DFT results

With MACE-MPA-0 (machine-learned potential), we obtain for HfN3TiV [I4mm, No. 107] (remark: without LO-TO splitting) a highest Γ-point phonon frequency of 602 cm⁻¹.
With PBE+D3(BJ), we obtain for BGaNSb [P-6m2, No. 187] (remark: without LO-TO splitting) a highest Γ-point phonon frequency of 903 cm⁻¹.
With PET-OMAD-S (machine-learned potential), we obtain for ZnSiN2 [P3m1] (+0.8% uniaxial strain along [1-100]) (remark: without LO-TO splitting) a highest Γ-point phonon frequency of 1004 cm⁻¹.
Calculations on CNTiZr [P4/mmm, No. 123] ([100] axis strained by +3%, remaining dimensions unchanged) with r²SCAN (remark: without LO-TO splitting) yield a highest Γ-point phonon frequency of 575 cm⁻¹.
With LDA, we obtain for CdS2Zn [P-4m2, No. 115] ([110] axis strained by +2%, remaining dimensions unchanged) (remark: without LO-TO splitting) a highest Γ-point phonon frequency of 308 cm⁻¹.
Calculations on Li2GeO3 (lithium metagermanate) [Cmc2_1, No. 36] (biaxially strained by +0.5% in the (010) plane) with r²SCAN (remark: without LO-TO splitting) yield a highest Γ-point phonon frequency of 807 cm⁻¹.
With PET-MAD-S 1.6 (machine-learned potential), we obtain for GeMoSi3W [Cm, No. 8] (remark: without LO-TO splitting) a highest Γ-point phonon frequency of 414 cm⁻¹.
Calculations on S2TeZn3 [I-4m2, No. 119] (biaxially strained by -3% in the (001) plane) with SevenNet-0 (machine-learned potential) (remark: without LO-TO splitting) yield a highest Γ-point phonon frequency of 282 cm⁻¹.
With PET-OMAD-S (machine-learned potential), we obtain for AlAs3Sb2 [I-4m2, No. 119] (remark: without LO-TO splitting) a highest Γ-point phonon frequency of 330 cm⁻¹.
With PET-OMat-S (machine-learned potential), we obtain for Pb2SSe [P3m1, No. 156] (remark: without LO-TO splitting) a highest Γ-point phonon frequency of 150 cm⁻¹.
With SevenNet-l3i5+D3(BJ) (machine-learned potential), we obtain for LaLuO3 (lanthanum lutetium oxide) [P3m1, No. 156] (remark: without LO-TO splitting) a highest Γ-point phonon frequency of 517 cm⁻¹.
Calculations on Ag2Al3 [P-3m1, No. 164] with PET-OMat-S (machine-learned potential) (remark: without LO-TO splitting) yield a highest Γ-point phonon frequency of 271 cm⁻¹.
With PET-OMat-S (machine-learned potential), we obtain for GeRu2Si [P2_1, No. 4] (ε_[010] = +1.5%, uniaxial) (remark: without LO-TO splitting) a highest Γ-point phonon frequency of 407 cm⁻¹.
Calculations on rock-salt lead monotelluride with revTPSS (remark: without LO-TO splitting) yield a highest Γ-point phonon frequency of 46 cm⁻¹. As measured, it has a highest zone-centre phonon of 31.69 cm⁻¹ (300 K, zone-centre TO phonon).
Calculations on HfS2Se2Zr [Pm, No. 6] with LDA (remark: without LO-TO splitting) yield a highest Γ-point phonon frequency of 313 cm⁻¹.
Calculations on Al3As3In2P2 [R3m, No. 160] (pressure: 4 GPa) with MACE-MPA-0+D3(BJ) (machine-learned potential) (remark: without LO-TO splitting) yield a highest Γ-point phonon frequency of 444 cm⁻¹.
With GFN1-xTB (tight binding), we obtain for AlB3As4 [Pmm2] (at 1.5 GPa) (remark: without LO-TO splitting) a highest Γ-point phonon frequency of 946 cm⁻¹.
Calculations on tetragonal rutile tin(IV) oxide ([001], [100] shear strain component = +1.2%) with rigid-ion Morse (force field) (remark: without LO-TO splitting) yield a highest Γ-point phonon frequency of 857 cm⁻¹. In experiments on unstrained SnO2 (rutile, P42/mnm), the highest zone-centre phonon is 782 cm⁻¹ (single crystal, B2g).
With PBE, we obtain for CsCl-type AlIr (remark: without LO-TO splitting) a highest Γ-point phonon frequency of 278 cm⁻¹.
Calculations on Si5Sn3 [R3m, No. 160] with PET-OMAD-S (machine-learned potential) (remark: without LO-TO splitting) yield a highest Γ-point phonon frequency of 457 cm⁻¹.
With PET-OMat-S (machine-learned potential), we obtain for PbSeSnTe [R3m, No. 160] (-3.6% biaxial strain parallel to (0001), zero out-of-plane strain) (remark: without LO-TO splitting) a highest Γ-point phonon frequency of 133 cm⁻¹.
Calculations on rock-salt lithium chloride (ε_[111] = -1%, uniaxial) with r²SCAN (remark: doubtful; without LO-TO splitting) yield a highest Γ-point phonon frequency of 214 cm⁻¹. In the lab, LiCl (Fm-3m) shows a highest zone-centre phonon of 201 cm⁻¹ (film, far-infrared transmission).
Calculations on PbSb2Ti [R3m, No. 160] with PBE (remark: without LO-TO splitting) yield a highest Γ-point phonon frequency of 254 cm⁻¹.
Calculations on beta-MoGe2 [I4/mmm] (-1% biaxial strain in the (001) plane) with PET-OMat-S (machine-learned potential) (remark: without LO-TO splitting) yield a highest Γ-point phonon frequency of 242 cm⁻¹.